Simulation summary

YOBr (space group R-3m, no. 166) was studied in DD-r2SCANH with spin-orbit coupling, where its computed band gap equals 5.93 eV.
Within r2SCAN meta-GGA, the (212) surface of intermetallic Pt2CuGa (space group P4/mmm, no. 123) is found to have a surface energy σ of 1.65 J m⁻².
Within r2SCAN meta-GGA, neodymium copper silicide (NdCuSi) (space group P6_3/mmc, no. 194) is found to have an atomic volume of 20.3 Å3/atom. In experiments on it, the volume is 20.01 Å³/atom (diffraction).
InCl (space group Cmcm) was studied in r2SCAN+rVV10, where its atomic volume equals 28.9 Å3/atom. In experiments on InCl (P213), the volume is 29.56 Å³/atom (diffraction).
The (100) surface of YAsO3 (space group P2_1/c, no. 14) was studied in r2SCAN+rVV10, where its semilocal ionisation potential IP = E_vac − E_V equals 5.09 eV and its semilocal EA equals 2.19 eV.
Ta-doped WS2 (10^20.5 cm⁻³) grown at 1100 °C with an anion share of 0.6 was studied in our DFT code (r2SCAN), where its log₁₀(p/cm⁻³) equals 20.50, its log₁₀(solubility/cm⁻³) equals 20.82 and its dopant supersaturation equals -0.237 eV.
CdRb2SiO4 (space group I-4, no. 82) was studied in r2SCAN meta-GGA, where its atomic volume equals 17.0 Å3/atom. Experiment gives CdRb2SiO4 (C2221) a volume of 16.46 Å³/atom (diffraction).
Y2O2(SO4) (space group I-42m) was studied in r2SCAN meta-GGA, where its calculated density equals 4.45 g/cm^3, its energy relative to competing phases equals 61 meV per atom and its cohesive energy of the solid equals 6.03 eV per atom.
Within r2SCAN meta-GGA, Sc3PtGa3Ge2 (space group P-62m) is found to have a formation energy from the elements of -0.84 eV per atom.
Br|Si3|CN with 12.5×10¹² electrons per cm² was studied in VASP (PBE, rigid bands), where its bandgap Stark shift equals 21 meV and its capacitance equivalent thickness equals 1.47 nm.
Within r2SCAN meta-GGA, Ba2ScRh3 (space group Immm) is found to have a formation energy from the elements of -0.35 eV per atom.
Interstitial H in Nd6Cu16Al7 (space group Fm-3m) was studied in r2SCAN meta-GGA (remark: 4f moments left out), where its interstitial hydrogen binding energy equals 1.27 eV, its volume occupied by a single inserted H atom equals -2.2 Å³ and its net cell magnetic moment change ΔM for one added H atom equals 0.00 μB.
Within r2SCAN meta-GGA, U2SiAs (space group C2/m, no. 12) is found to have a calculated density of 10.26 g/cm^3, a cohesive energy of the solid of 5.39 eV per atom and a N(E_F) of 0.51 per eV per atom.
Within VASP (RPBE), Ir3Pt/Ir(111) is found to have a min. ΔE_ex with the 2nd layer of 0.42 eV, a deviation of OH above the scaling line of 0.11 eV, an ORR overpotential η_ORR of 0.988 V and an electrode potential for dissolution of 1.16 V.
the Ir contact to GaP(110) with 3 monolayers of interfacial AlP was studied in our DFT code (LDA), where its n-type barrier height φ_Bn equals 1.69 eV, its decimal logarithm of the density of states at the middle of the band gap equals 12.96 per eV and cm² and its work of separation W_sep equals 2.42 J m⁻².
Si: the Si(001) surface with 2 Cl and 2 Ge added, structure 27b65d was studied in our DFT code (PBEsol), where its energy difference ΔE with respect to the starting configuration equals -0.20 eV.
Within r2SCAN meta-GGA, lithium zinc vanadium oxide (LiZnVO4) (space group P4_122, no. 91) is found to have a calculated density of 4.43 g/cm^3, an energy relative to competing phases of 21 meV per atom and a cohesive energy of the solid of 5.03 eV per atom. Experimentally, LiZnVO4 (spinel, Fd-3m) has a density of 4.34 g/cm³ (high-pressure spinel form, X-ray density).
D011 Al3Ni was studied in r2SCAN meta-GGA, where its calculated density equals 4.05 g/cm^3, its energy relative to competing phases equals -12 meV per atom, its cohesive energy of the solid equals 4.27 eV per atom and its N(E_F) equals 0.26 per eV per atom. When Al3Ni (Pnma) is measured, the density is 3.957 g/cm³ (X-ray).
800 °C-grown GaAs + 10% GaP alloy (anion share 0.5, Be dopant at 10^16.91 atoms/cm³) was studied in our DFT code (r2SCAN) (remark: an upper limit), where its log₁₀(compensating charge density/cm⁻³) equals 12.
Nb-doped WSe2 (10^17.4 cm⁻³) grown at 650 °C with an anion share of 0.3 was studied in VASP (PBEsol with hybrid band edges), where its log₁₀(p/cm⁻³) equals 16.98 and its dopant supersaturation equals -1.11 eV.
Within r2SCAN meta-GGA, zirconium nitride (Zr8N5) (space group P-4m2, no. 115) is found to have a calculated density of 6.83 g/cm^3, an energy relative to competing phases of 31 meV per atom, a cohesive energy of the solid of 6.87 eV per atom and a N(E_F) of 0.44 per eV per atom.
ZnSb2O4 (space group P42/mbc) was studied in r2SCAN meta-GGA, where its formation energy from the elements equals -1.48 eV per atom.
rosiaite-type PbSb2O6 was studied in r2SCAN+rVV10, averaged at 300 K, where its average effective mass of holes equals 0.73 m0.
Within r2SCAN meta-GGA, praseodymium nickel phosphide (PrNiP) (space group P6_3/mmc, no. 194) is found to have a calculated density of 6.88 g/cm^3, an energy relative to competing phases of -57 meV per atom and a N(E_F) of 0.53 per eV per atom.
Within our DFT code (PBE), Ga3InSb4 on GaSb at +0% strain, cation first (remark: positive if it keeps its carrier in the second material) is found to have a valence band offset (VBO) of -0.0930 eV and a conduction band offset (CBO) of -0.128 eV.
Interstitial H in AgTe3I (space group Pmna) was studied in r2SCAN+rVV10, against HSE06's band edges, where its E_C − E_D equals 0.97 eV, its H_i acceptor level above the VBM equals 1.13 eV and its depth of the defect's deepest level from the nearer band edge equals 0.58 eV.
ZrO2: monoclinic ZrO2 with 2 Al and 1 O added, and 2 Zr removed, in charge state −1, structure eb7a87 was studied in our DFT code (PBEsol), where its energy difference ΔE with respect to the starting configuration equals -0.98 eV.
Within r2SCAN+rVV10, ordered Mg0.5Zn0.5Se (space group P-4m2, no. 115) is found to have an atomic volume of 23.3 Å3/atom.
Within r2SCAN meta-GGA, TaWB2 (space group Amm2) is found to have a computed band gap of 0.00 eV.
The (102) surface of intermetallic Y2RuGa (space group P4/mmm, no. 123) was studied in r2SCAN+rVV10, where its electron work function equals 3.37 eV.
Within DFT (PBE), lithium barium magnesium silicide (LiBa2MgSi2) (space group P-4m2, no. 115) is found to have an atomic volume of 28.1 Å3/atom.
Within VASP (PBEsol with hybrid band edges), 4H-SiC grown at T = 1600 °C with anion share 1 and doped with Al to 10^17 cm^-3 (remark: in holes, at the solubility limit) is found to have a log10 doping limit (cm⁻³) of 17.01.